{"compound": "tetragonal Sr3Ti2O7(001) grown on hexagonal WSe2(0001)", "method": "r2SCAN+rVV10 with HSE06 band edges", "E_v(film) - E_v(substrate) [eV]": -0.130, "E_c(film) - E_c(substrate) [eV]": 1.91}
{"compound": "P4/mmm TiAl(001) on I-42d CdSiAs2(110)", "method": "r2SCAN+rVV10", "shortest distance across the interface [Å]": 2.49, "interface dipole potential step ΔV [eV]": 0.152}
{"compound": "monoclinic NbAs2(20-1)/rhombohedral Ga7Te10(01-12) junction", "method": "r2SCAN+rVV10", "shortest distance across the interface [Å]": 2.40, "interface dipole potential step ΔV [eV]": 0.107}
{"compound": "cubic RbCl(100)/cubic BaSnO3(100) junction", "method": "r2SCAN+rVV10", "work per unit area to separate the interface into two free surfaces [J/m2]": 0.417, "shortest distance across the interface [Å]": 2.69, "interface dipole potential step ΔV [eV]": -1.05}
{"compound": "tetragonal BiCuOTe", "space_group": "P4/nmm", "method": "r²SCAN", "computed minimum vertical gap between the valence and conduction bands [eV]": 0.36, "computed SOC-corrected band gap [eV]": 0.00, "experiment": "band gap = 0.4 eV (optical measurement)"}
{"compound": "tetragonal Nb4N5(100)/fcc Cu(100) junction, lattice match 4", "method": "r2SCAN+rVV10", "work per unit area to separate the interface into two free surfaces [J/m2]": 2.00, "shortest distance across the interface [Å]": 1.93, "contact potential difference Φ(film) − Φ(substrate) [eV]": -1.45}
{"compound": "B2 NdHg(100)/orthorhombic perovskite BaTiO3(010) junction", "method": "r2SCAN+rVV10", "remark": "this method failed a lab check: work of separation", "work per unit area to separate the interface into two free surfaces [J/m2]": 2.07}
{"compound": "Fm-3m Au(111) on P-3m1 CaCd2P2(0001)", "method": "r2SCAN+rVV10 with HSE06 band edges", "remark": "this method failed a lab check: a barrier's change between two metals on one substrate", "barrier height Φ_Bn [eV]": 1.18, "barrier height Φ_Bp [eV]": 0.438}
{"compound": "W on CdZnTe2(001)", "method": "r2SCAN with HSE06 band edges", "remark": "this method failed a lab check: a barrier's change between two contacts on one III–V crystal; this method failed a lab check: a barrier's change between two nitrides or other such compounds on Si or Ge", "barrier height Φ_Bn [eV]": 1.00, "barrier height Φ_Bp [eV]": 0.474}
{"compound": "D03-ordered Fe3Al(111)/face-centered cubic Pb(111) junction", "method": "r2SCAN+rVV10", "work per unit area to separate the interface into two free surfaces [J/m2]": 1.94, "shortest distance across the interface [Å]": 2.69, "contact potential difference Φ(film) − Φ(substrate) [eV]": 0.112}
{"compound": "Pt(111) on SnO2(101) (rutile structure)", "method": "r2SCAN+rVV10", "remark": "this method failed a lab check: a work of adhesion's change between two substrates", "reversible work per unit area to separate the interface into two free surfaces [J/m2]": 1.73, "W_adh (upper limit 2 × metal surface energy) [J/m2]": 1.73, "wetting angle [degrees]": 100}
{"compound": "I4/mmm Ba2ZrO4(001) on Pm-3m BaZrO3(100)", "method": "r2SCAN+rVV10", "work per unit area to separate the interface into two free surfaces [J/m2]": 2.78, "shortest distance across the interface [Å]": 2.09, "interface dipole potential step ΔV [eV]": -1.58}